DFT results

bcc iron / GGA-PBEsol / magnetic moment: 2.12 μB per atom; vs observed: saturation moment per atom 2.2 μB (bcc)
nickel orthosilicate (Fd-3m), +2.4% biaxial (111) strain at constant perpendicular cell length / AM05 / magnetic moment: 0.57 μB per atom
Sr3CuFe2O6 (P4/mmm), uniaxial strain ε = +0.75% along [100] / GGA-PBE / magnetic moment: 0.55 μB per atom
Rb2SrCo2F8 (R-3m) / PBE+U / magnetic moment: 0.46 μB per atom
titanium trifluoride (Pm-3m) / PW91 / magnetic moment: 0.25 μB per atom
VAsCl, free-standing 2D crystal, keeping the VAsBr lattice / r²SCAN / magnetic moment: 0.33 μB per atom
Co3Cu2 (P-3m1), uniaxial strain ε = +1.2% along [0001] / GGA-PBEsol / magnetic moment: 0.92 μB per atom
Sr3VSn2O9 (C2/c) / r²SCAN / magnetic moment: 0.07 μB per atom
MnFe2Pd3 (P2/m), on the lattice of MnFe2Ni3 / DFT-LDA / magnetic moment: 1.41 μB per atom
chromium niobate (I-4m2), (001) plane strained biaxially by +3% / revTPSS / magnetic moment: 0.50 μB per atom
Sb2Co2Ga2O9 (Pbam) / r²SCAN / magnetic moment: 0.00 μB per atom
NiPd (R-3m) / DFT-LDA (remark: doubtful) / magnetic moment: 0.52 μB per atom
Sr2Lu2Mn4O11 (Cmmm) / r²SCAN / magnetic moment: 0.84 μB per atom
MnSe2O6 (P21/c), uniaxial strain ε = +3% along [001] / LAK / magnetic moment: 0.33 μB per atom
rock-salt CoO (Fm-3m), on the lattice of FeO / GGA-PBEsol / magnetic moment: 1.49 μB per atom
CrPtSe4 (P-3m1) / DFT-LDA / magnetic moment: 0.40 μB per atom
K2CoSe2O6 (C2/m) / r²SCAN / magnetic moment: 0.00 μB per atom
Rb2Cu3VF10 (C2/m) / r²SCAN / magnetic moment: 0.25 μB per atom
LaYCo4Au4As4 (Pm), uniaxial strain ε = +2% along [100] / DFT-LDA / magnetic moment: 0.04 μB per atom
MnFePtNi5 (Pmm2) / GGA-PBEsol / magnetic moment: 1.22 μB per atom
Co3In2 (R-3m) / GGA-PBEsol / magnetic moment: 0.75 μB per atom
YTiFe4 (F-43m), keeping the YHfFe4 lattice / r²SCAN (remark: doubtful) / magnetic moment: 1.12 μB per atom
SrBaRu2O6 (Fm-3m) / GGA-PBEsol (remark: doubtful) / magnetic moment: 0.34 μB per atom
Ca2TiRuO6 (P4/mmm) / r²SCAN / magnetic moment: 0.20 μB per atom
MnCoPtNi (Pmmm), (001) plane strained biaxially by +3% / r²SCAN / magnetic moment: 1.72 μB per atom
NiFe (Pm-3m) / RPBE+SOC / magnetic moment: 1.76 μB per atom; vs observed: Fe0.5Ni0.5 (alloy, Fm-3m): saturation moment per atom 1.56 μB (single crystal, 300 K, disordered, volume magnetization)
L21 CrMn2Al (Fm-3m) / DFT-LDA / magnetic moment: 0.24 μB per atom
MnFe2Pt (Pmm2) / GGA-PBE / magnetic moment: 2.30 μB per atom
Li2MnTa3O8 (R3m), +3% uniaxial strain along [0001] / GGA-PBE / magnetic moment: 0.31 μB per atom
Fe5Pt3Ni2 (P4/mmm) / GGA-PBE / magnetic moment: 1.64 μB per atom
V2PAsS6 (Cm) / r²SCAN / magnetic moment: 0.40 μB per atom
perovskite-type GdRh3B, uniaxial strain ε = -2.4% along [001] / DFT-LDA / magnetic moment: 1.40 μB per atom; vs observed: unstrained GdRh3B (cubic perovskite, Pm-3m): saturation moment per atom 1.374 μB (ceramic, 2 K, isothermal magnetisation)